| formula | symmetry | case | observed | functional | remark | result |
|---|---|---|---|---|---|---|
| (010)-oriented ordered Sn0.5Si0.5O2 surface | Cmmm | film thickness 6.5 Å | - | r2SCAN+rVV10 | - | electron affinity 5.9 eV |
| (11-20)-oriented In2AlP2As surface | P3m1 | film thickness 4.2 Å | - | DFT-PBE | - | electron affinity 3.6 eV |
| zinc-blende ScN | F-43m | - | ScN (rock salt, Fm-3m): band gap = 1.2 eV (ARPES) | DFT-PBE | - | computed band gap 2.4 eV |
| PtCuAl4 | I422 | Al_Pt^0, simulation box of 24 atoms | - | DFT-PBEsol | - | density of states within about 0.4 eV of the Fermi level 0.357 states/eV per atom |
| rutile HfO2 | P42/mnm | neutral Hf vacancy, 24-atom cell, O-rich | - | DFT (LDA) | - | formation energy 6.8 eV |
| Li2Si | R-3m | Si_Li^0 (13-fold site), simulation box of 24 atoms | - | DFT-PBE | - | density of states within about 0.4 eV of the Fermi level 0.229 states/eV per atom |
| CaZnCd2O4 | P-42m | - | - | HSEsol | doubtful: it includes the strain energy of another functional's geometry | energy of mixing from ZnCd3O4 and Ca3ZnO4 in the P-43m structure -22.41 meV/atom |
| ordered Sc1.5Al0.5YN3 | C2 | - | - | DFT-PBE | - | volume 12 Å³ per atom |
| WMoS4 | - | V substituting for W in a sheet, 1 in 6 | - | DFT-PBE | - | lattice constant a 3.189 Å; lattice constant b 5.524 Å; height between the outermost atoms 3.131 Å; mean distance from the doped site to its 6 nearest neighbours 2.369 Å; change in area per atom 0.199 % |
| MnFe5 | C2/m | (100) surface, 13.6 Å film | - | SevenNet-0 (machine-learned potential) | - | surface energy 1.7 J/m² |
| tungsten disulfide (WS2) | - | sheet | - | revTPSS | - | electron affinity 3.9 eV |
| AuCuIn2 | P-3m1 | (10-10) surface, 3.6 Å film | - | AM05 | doubtful | density of states within about 0.2 eV of the Fermi level 0.603 states/eV per atom |
| TaCo2Ag | P4/mmm | vanadium-on-Ta substitution, doped with 25% vanadium | - | DFT-PBE | - | density of states within about 0.4 eV of the Fermi level 0.637 states/eV per atom |
| In4GaSb5 | R3m | - | - | MACE-MPA-0 (machine-learned potential) | - | lowest optical phonon at the zone centre (negative if imaginary) 25.31 cm⁻¹ |
| Mg2ZnCd3O6 | Cm | - | - | DFT-PBEsol | - | formation energy -1.6 eV per atom |
| 1T-SnSe2 | P-3m1 | sheet, 4 layers | SnSe2 (P-3m1): band gap = 1.0 eV (n-type) | DFT (LDA) | - | computed band gap 0.4 eV |
| GeBiSbTe4 | - | V_Te^0 (next to 3 Bi) in a sheet, simulation box of 28 atoms | - | DFT-PBEsol | doubtful | ionization potential 4.8 eV |
| copper (Cu) | - | (001) film, approximately 7 Å thick | - | r2SCAN+D3(BJ) | - | computed band gap 0.0 eV |
| 2H-tantalum disulfide | - | sheet, 1L nanosheet | - | PBE+D3(BJ) | - | cleavage energy 0.5 J/m² |
| InGa3Al2N6 | Cm | Mn_Al (site 1 of 2), doped with 25% manganese | - | r2SCAN+rVV10 | - | net spin moment of the cell 4 μB; largest spin moment on one atom 3.232 μB |
| (11-20)-oriented AgInAsI surface | R3m | film thickness 6.5 Å | - | DFT-PBE | - | electron affinity 4.3 eV |
| ordered MgS0.5Se0.5 | C2/m | Br_S, in-plane biaxial strain of -2.4%, (11-20) orientation (pseudocubic {110}), 1-in-9 substitution | - | DFT-PBEsol | - | lattice constant a 6.354 Å; lattice constant b 3.871 Å; lattice constant c 6.357 Å; mean distance from the doped site to its 6 nearest neighbours 2.788 Å; change in volume per atom 1.543 % |
| (110)-oriented zinc blende gallium phosphide surface | - | film thickness 17.3 Å | electron affinity = 3.45 eV (single crystal, (110) face, cleaved surface, approximate preliminary value, photoemission) | DFT-PBE | - | electron affinity 4.2 eV |
| CdZn5Te6 | P1 | V_Te^0 (site 3 of 6), pure-element reservoirs, 24-atom supercell | - | DFT-PBEsol | - | formation energy 3.1 eV |
| rock salt strontium oxide | - | Sr_i^0, 32-atom supercell, Sr-rich conditions | - | rSCAN | doubtful: it includes the strain energy of another functional's geometry | formation energy 7.1 eV |
| ordered ZnSe0.25S0.75 | P-43m | V_S^0, pure-element reservoirs, 32-atom supercell | - | MACE-MPA-0 (machine-learned potential) | - | formation energy 3.9 eV |
| Y2BiO2 | I4/mmm | - | - | DFT-PBE | - | volume 21 Å³ per atom |
| ordered In0.5Ga0.5Se | P6_3mc | sheet, 1L nanosheet | - | DFT (LDA) | doubtful | ionization potential 6.1 eV |
| TaNbAsP | Pc | - | - | DFT-PBE | - | bulk modulus 182 GPa |
| ordered Ba0.5Sr0.5HfO3 | I-42m | - | - | DFT-PBEsol | - | mean electron effective mass 0.61 electron masses |
| (11-20)-oriented SnGe2SeTe2 surface | P3m1 | film thickness 6.3 Å | - | DFT (LDA) | - | ionization potential 4.9 eV |
| CoNiO4 | P2/m | sheet, 1 layer | - | PBE+D3(BJ) | - | formation energy -0.7 eV per atom |